DFT results

tetragonal In₂BP₂As (space group I4̄m2, tetragonal) was studied in PBEsol (remark: doubtful), where its N(E) within ~0.2 eV of EF equals 0.076 states/eV per atom.
trigonal TiTaSnSe₆ (space group P3m1, trigonal) (under an applied pressure of 4 GPa) was studied in vdW-DF-C09, where its N(E) within ~0.2 eV of EF equals 0.344 states/eV per atom.
rhombohedral ZnGePAs (space group R3m, rhombohedral) (biaxially strained by +2% in the (0001) plane) was studied in PET-OMAD-S (machine-learned potential), where its volume per atom equals 22 A^3/atom.
Within PBEsol, CaHgBi (space group F-43m) is found to have a ρ_calc of 8.174 g/cm^3, an avg. NN distance rNN of 3.096 Å, a lattice parameter a of 7.149 Å and an average Hg-site bond length (8 nearest neighbors) of 3.096 Å.
MoPdGe (space group P-62m) (+3% biaxial strain in the (10-10) plane, other dimensions held) was studied in PBE, where its avg. NN distance rNN equals 2.545 Å, its smallest first-neighbour distance of germanium equals 2.442 Å and its distance from germanium to the furthest atom in its first coordination sphere equals 2.711 Å.
Within PBE, rhombohedral Pb₂ZrSnO₆ (space group R3m, rhombohedral) (biaxially strained by +1.6% in the (0001) plane) is found to have an orientationally averaged effective hole mass (harmonic average) of 0.874 m0.
Within PBE+D3, alpha-sodium metaaluminate (space group R3̄m, rhombohedral) is found to have a theoretical band-gap energy of 5.0 eV.
Within PET-MAD-S 1.6+D3(BJ) (machine-learned potential), rhombohedral ordered Cd₀.₅Zn₀.₅Se (space group R3m, rhombohedral) is found to have a volume per atom of 25 A^3/atom.
Within PBEsol, tetragonal perovskite PbVO₃ (AFM, alternating (100) planes) is found to have a ρ_calc of 7.663 g/cm^3 and an avg. NN distance rNN of 1.928 Å.
Within PBEsol, a two-dimensional (2D) nanosheet of ordered VSe₁.₅Te₀.₅ (both in-plane lattice constants changed by +1.2%) (remark: doubtful) is found to have a workfunction of 5.1 eV.
monoclinic ordered GeS₀.₅Se₀.₅ (space group P2₁/m, monoclinic) (-1.6% strain applied along the [100] axis) was studied in GLLB-SC, where its effective mass of electrons equals 0.27 m0.
Within PET-OMat-S (machine-learned potential), tetragonal LiCu₂P₂ (space group I4/mmm, tetragonal) (+2.4% strain along the [001] axis, no transverse cell relaxation) is found to have an energy difference ΔE with respect to the unstrained lattice of 5.157 meV/atom and a tension-positive uniaxial stress of 4.676 GPa.
tetragonal Ti₃NbN₄ (space group P4/mmm, tetragonal) was studied in PBEsol, where its N(E) within ~0.2 eV of EF equals 0.426 states/eV per atom.
Within GFN1-xTB (tight binding), trigonal PbSi₃Ge₄ (space group P3m1, trigonal) is found to have a N(E) within ~0.2 eV of EF of 0.176 states/eV per atom, a shear modulus (VRH average) of 20.15 GPa, a Young's modulus E in the Hill approximation of 54.35 GPa, a C11 of 84.02 GPa, a C12 of 51.09 GPa and a C13 of 40.99 GPa.
Within r²SCAN, Y3Sc4GaN8 (space group Pmmm) is found to have a volume per atom of 12 A^3/atom.
In3Ga (space group Cmmm) was studied in PBE, where its formation energy per atom equals 0.0 eV per atom.
cubic ordered Mg₀.₂₅Zn₀.₇₅O (space group P4̄3m, cubic) was studied in PBE, where its theoretical Eg (direct) equals 1.272 eV. Experimentally, Mg0.25Zn0.75O (alloy, wurtzite, P63mc) has a band gap of 3.8 eV (film, 300 K, optical absorption).
hexagonal stannic oxide (space group P6₂22, hexagonal) was studied in PBE, where its formation energy per atom equals -1.2 eV per atom. Experimentally, SnO2 (tetragonal, P42/mnm) has a formation enthalpy of -580.7 kJ/mol (298 K).
Within r²SCAN, a two-dimensional (2D) nanosheet of ordered InSe₀.₅S₀.₅ (remark: doubtful) is found to have an ionization energy of 6.5 eV.
Within PBEsol, CsRbMnCl4 (space group I4mm) (no spin) (remark: doubtful: it includes the strain energy of another functional's geometry) is found to have an energy relative to the FM-initialized state of 2406 meV per Mn atom.
Within PBE, tetragonal Fe₄Co₃Ni (space group P4/mmm, tetragonal) is found to have a N(E) within ~0.2 eV of EF of 0.941 states/eV per atom, a spin polarization ratio near the Fermi energy of -67.79 % and a largest local spin magnetic moment μ_spin of 2.830 μB.
tetragonal MnAu₂ (space group I4/mmm, tetragonal) was studied in r²SCAN, where its magnetic moment per atom equals 1.4 μ_B/atom. Measurements on it find a saturation moment per atom of 1.13 μB (tetragonal, in a saturating field, field-induced ferromagnetic state, fields up to 300 kOe, pulsed-field magnetization).
Within LAK, orthorhombic NaFeHf₂O₆ (space group Amm2, orthorhombic) (remark: not the ground state; doubtful: it includes the strain energy of another functional's geometry) is found to have a formation energy per atom of -2.9 eV per atom.
hexagonal ordered W₀.₇₅Mo₀.₂₅S₂ (space group P6̄m2, hexagonal) (+2.4% strain applied along the [0001] axis) was studied in r2SCAN+rVV10, where its theoretical Eg (direct) equals 1.621 eV. In the lab, W0.75Mo0.25S2 (alloy, P63/mmc) shows an optical gap of 1.9 eV (1 layer, reflectance contrast at room temperature).
trigonal InGa₂AlSe₄ (space group P3m1, trigonal) (biaxially strained by -2% in the (0001) plane) was studied in PET-MAD-S 1.6+D3(BJ) (machine-learned potential), where its volume per atom equals 25 A^3/atom.
Within PBEsol, spinel tricobalt tetraoxide (under an applied pressure of 4.5 GPa) is found to have a theoretical band-gap energy of 0.2 eV.
Within Tersoff (force field), monoclinic ordered Ge₀.₂₅Si₀.₇₅ (space group Cm, monoclinic) (+0.5% strain applied along the [100] axis) is found to have an energy difference ΔE with respect to the unstrained lattice of 0.223 meV/atom and a tension-positive uniaxial stress of 0.700 GPa.
hexagonal In₂GaAlO₆ (space group P6̄m2, hexagonal) was studied in PBEsol, where its orientationally averaged effective hole mass (harmonic average) equals 1.780 m0, its shear modulus (VRH average) equals 83.28 GPa, its Young's modulus E in the Hill approximation equals 218.2 GPa, its C11 equals 289.3 GPa and its C12 equals 152.5 GPa.
Within PBEsol, cubic lead hafnium oxide (space group Pm3̄m, cubic) is found to have a bulk elastic modulus of 181 GPa. In the lab, PbHfO3 (orthorhombic perovskite, Pbam) shows a bulk modulus of 142 GPa.
monoclinic SnZrSiO₆ (space group P2, monoclinic) was studied in PBE0@PBE, where its theoretical band-gap energy equals 6.0 eV.
Within rigid-ion Morse (force field), monoclinic ordered Ge₀.₂₅Si₀.₇₅O₂ (space group C2, monoclinic) (biaxially strained by +1.2% in the (001) plane) is found to have a volume per atom of 15 A^3/atom.
Within LDA, a sheet of Sn2SiGeSe8 (+4.8% biaxial strain in its plane) is found to have an energy difference ΔE with respect to the unstrained lattice of 49.47 meV/atom and an average in-plane stress (tensile positive) of 3.836 N/m.